crystal; space group; case; measured; functional; remark; result
HfSiC2; P63mc; -; -; MACE-MPA-0 (machine-learned potential); doubtful: it relaxed to a cell whose proportions differ from the given one's by over 8%; "arithmetic mean of the Voigt and Reuss shear moduli 49.78 GPa; isotropic Young's modulus in the Voigt–Reuss–Hill (VRH) scheme 134.8 GPa; C11 250.6 GPa; C12 161.1 GPa; C13 95.88 GPa; C33 207.7 GPa"
Sn2Te3Se; R-3m; -; -; SevenNet-l3i5 (machine-learned potential); -; "arithmetic mean of the Voigt and Reuss shear moduli 7.51 GPa; isotropic Young's modulus in the Voigt–Reuss–Hill (VRH) scheme 20.02 GPa; C11 35.38 GPa; C12 17.67 GPa; C13 12.34 GPa; C33 27.68 GPa"
L12 Fe3Pd; -; -; -; SevenNet-l3i5 (machine-learned potential); -; "arithmetic mean of the Voigt and Reuss shear moduli 24.81 GPa; isotropic Young's modulus in the Voigt–Reuss–Hill (VRH) scheme 70.34 GPa; C11 151.0 GPa; C12 138.6 GPa; C44 56.34 GPa; VRH Poisson's ratio 0.418"
hexagonal BaBr2; P-62m; -; -; PET-OMAD-S (machine-learned potential); -; "arithmetic mean of the Voigt and Reuss shear moduli 12.02 GPa; isotropic Young's modulus in the Voigt–Reuss–Hill (VRH) scheme 31.91 GPa; C11 47.70 GPa; C12 27.38 GPa; C13 21.93 GPa; C33 41.73 GPa"
Mn6IrPt; P-6m2; -; -; PET-OMat-S (machine-learned potential); -; "arithmetic mean of the Voigt and Reuss shear moduli 96.76 GPa; isotropic Young's modulus in the Voigt–Reuss–Hill (VRH) scheme 246.8 GPa; C11 305.1 GPa; C12 154.2 GPa; C13 109.3 GPa; C33 298.5 GPa"
ScGa2Al3N6; P3m1; -; -; MACE-MPA-0 (machine-learned potential); -; "arithmetic mean of the Voigt and Reuss shear moduli 39.09 GPa; isotropic Young's modulus in the Voigt–Reuss–Hill (VRH) scheme 108.5 GPa; C11 311.6 GPa; C12 113.9 GPa; C13 75.87 GPa; C33 294.7 GPa"
rock-salt InN; Fm-3m; -; -; WC; -; "arithmetic mean of the Voigt and Reuss shear moduli 101.9 GPa; isotropic Young's modulus in the Voigt–Reuss–Hill (VRH) scheme 254.0 GPa; C11 271.6 GPa; C12 114.0 GPa; C44 121.1 GPa; VRH Poisson's ratio 0.246"
magnesium tin nitride; R3m; -; -; DFT (PBEsol); -; "arithmetic mean of the Voigt and Reuss shear moduli 55.68 GPa; isotropic Young's modulus in the Voigt–Reuss–Hill (VRH) scheme 145.0 GPa; C11 228.5 GPa; C12 86.69 GPa; C13 60.33 GPa; C33 230.7 GPa"
In3Ga5P8; P3m1; -; -; PET-MAD-S 1.6 (machine-learned potential); -; "arithmetic mean of the Voigt and Reuss shear moduli 41.02 GPa; isotropic Young's modulus in the Voigt–Reuss–Hill (VRH) scheme 103.7 GPa; C11 130.3 GPa; C12 50.07 GPa; C13 33.17 GPa; C33 165.7 GPa"
strontium tin oxide; Pm-3m; with the lattice vectors of SrRuO3; -; DFT (PBEsol); -; "arithmetic mean of the Voigt and Reuss shear moduli 124.3 GPa; isotropic Young's modulus in the Voigt–Reuss–Hill (VRH) scheme 321.5 GPa; C11 496.5 GPa; C12 140.9 GPa; C44 97.44 GPa"
Sc2AlGaSb4; P4/mmm; -; -; PET-MAD-S 1.6 (machine-learned potential); -; "arithmetic mean of the Voigt and Reuss shear moduli 24.22 GPa; isotropic Young's modulus in the Voigt–Reuss–Hill (VRH) scheme 64.53 GPa; C11 99.95 GPa; C12 58.37 GPa; C13 31.24 GPa; C33 134.5 GPa"
SiGe; R3; -; -; PET-MAD-S 1.6 (machine-learned potential); -; "arithmetic mean of the Voigt and Reuss shear moduli 53.76 GPa; isotropic Young's modulus in the Voigt–Reuss–Hill (VRH) scheme 128.4 GPa; C11 154.1 GPa; C12 35.93 GPa; C13 35.78 GPa; C33 113.7 GPa"
bronze-phase titania; -; -; "TiO2 (P42/mnm): Young's modulus 285.1 GPa (Hill average of measured elastic constants); TiO2 (phase not stated): shear modulus 113 GPa (polycrystal, 298 K)"; DFT-LDA; -; "arithmetic mean of the Voigt and Reuss shear moduli 66.95 GPa; isotropic Young's modulus in the Voigt–Reuss–Hill (VRH) scheme 181.4 GPa"
Al3PAsBi; Imm2; -; -; MACE-MPA-0 (machine-learned potential); -; "arithmetic mean of the Voigt and Reuss shear moduli 26.41 GPa; isotropic Young's modulus in the Voigt–Reuss–Hill (VRH) scheme 69.95 GPa"
gallium(III) antimonide; -; -; shear modulus 34.2 GPa (isotropic average of measured elastic constants), Young's modulus 76 GPa (sphalerite), C11 88.5 GPa (cubic, 298 K), C12 40.33 GPa (298 K, ultrasonic wave velocities), C44 43.4 GPa, Poisson's ratio 0.3 (sphalerite); DFT (PBEsol); -; "arithmetic mean of the Voigt and Reuss shear moduli 30.51 GPa; isotropic Young's modulus in the Voigt–Reuss–Hill (VRH) scheme 76.27 GPa; C11 79.95 GPa; C12 36.23 GPa; C44 38.14 GPa; VRH Poisson's ratio 0.250"
Y2BiNbO7; Imma; -; -; MACE-MPA-0 (machine-learned potential); -; "arithmetic mean of the Voigt and Reuss shear moduli 72.44 GPa; isotropic Young's modulus in the Voigt–Reuss–Hill (VRH) scheme 187.0 GPa; VRH Poisson's ratio 0.291; longitudinal sound velocity v_l (polycrystalline) 6.273 km/s; v_t (polycrystal) 3.406 km/s; Debye temperature from elastic wave velocities 466.1 K"